First-principles data

Formula; Space group; System; Theory; Remark; Volume per atom [Å³/atom]; expt.
vanadium disulfide; R3m; at 0.5 GPa; r2SCAN+D3(BJ); -; 17.1; -
La3RuSn; Pm-3m; at 2 GPa; HSE12s; -; 30.9; -
W3N; P6322; at 6 GPa; PET-MAD-S 1.6 (machine-learned potential); -; 12.9; -
Ti5WRu4; P4/mmm; -; DFT-PBEsol; -; 14.4; -
Nb3W6Ta2Mo; Immm; at 4.5 GPa; PET-MAD-S 1.6 (machine-learned potential); -; 16.3; -
Sc3TiN4; P2/c; -; DFT-PBEsol; -; 10.6; -
C8H6Se2; P21/c; at 3 GPa; HSE06+D3; -; 10.5; -
Co6HfTaTiSi6; Fmm2; at 10 GPa; DFT-r2SCAN; -; 12.2; -
C9H5N; P-1; at 3 GPa; r2SCAN+D4; -; 9.2; C9H5N (P-1) at ambient pressure: volume 11.28 Å³/atom (120 K, diffraction)
C7H4BrNO; P21; at 2 GPa; r2SCAN+D3(BJ)-ATM; -; 10.3; C7H4BrNO (P21) at ambient pressure: volume 11.71 Å³/atom (100 K, diffraction)
HgPbMg2Te4; C2/m; -; DFT-PBEsol; -; 28.0; -
PdNiGe2; P21/m; -; SevenNet-0 (machine-learned potential); -; 15.1; -
Nb2SbO7F; Cmmm; -; DFT-HSE06; -; 11.9; -
BeCo2Si; P4/mmm; -; DFT (LDA); -; 9.1; -
Ag5FCl4; I4/mmm; +2.4% biaxial strain in the (001) plane; PET-OMAD-S (machine-learned potential); -; 20.9; -
ZnHg3STe3; Pmm2; -; PET-OMAD-S (machine-learned potential); -; 30.2; -
rock-salt yttrium monoselenide; Fm-3m; -; r2SCAN+SOC; -; 23.9; volume 23.76 Å³/atom (diffraction)
AuPbSb; F-43m; -; MS2; -; 26.4; -
C8H6N2O2Se4; P-1; -; r2SCAN+D3(BJ); -; 13.1; -
triiron tetraselenide; Fd-3m; -; DFT-r2SCAN; not the ground state; 20.3; Fe3Se4 (C2/m): volume 17.70 Å³/atom (diffraction)
1T-niobium disulfide; -; at 2 GPa; r2SCAN+rVV10+SOC; -; 18.6; -
Ba3SrNb2O9; P63/mmc; -; SevenNet-l3i5 (machine-learned potential); -; 17.3; volume 16.33 Å³/atom (diffraction)
SrSn3Ti4O12; Amm2; -; DFT-PBEsol; -; 13.0; -
Zr2NbSn2Se10; P3m1; -; rev-vdW-DF2; -; 24.9; -
carbon dioxide-III; Cmce; +2.25% biaxial strain in the (010) plane; r2SCAN+D3(BJ); -; 14.4; unstrained CO2 (Pa-3): volume 14.82 Å³/atom (150 K, diffraction)
C10H18Br2N4S2Sn; P-1; +1.2% uniaxial strain along [010]; r2SCAN+D3(BJ); doubtful: the cells may differ in a second way, such as a distortion that only some of them made, so their differences needn't come from the stated change; 11.2; unstrained C10H18Br2N4S2Sn (P-1): volume 11.75 Å³/atom (293 K, diffraction)
HfZrMoSe6; R3; -; DFT (LDA); doubtful; 21.2; -
MoGeO4; P-421m; -; CHGNet 0.3.0 (machine-learned potential); -; 11.0; -
In4SiO8; C2/m; at 8 GPa; WC; -; 11.9; -
BeMg2SeTe2; Imm2; +2.4% biaxial strain in the (010) plane; PET-OMat-S (machine-learned potential); -; 28.7; -
CoGa2; Fddd; -; MACE-MPA-0 (machine-learned potential); -; 14.1; -
tungsten; Pm-3n; -1% uniaxial strain along [111]; GFN1-xTB (tight binding); -; 17.7; unstrained W (Pm-3n): volume 16.42 Å³/atom (diffraction)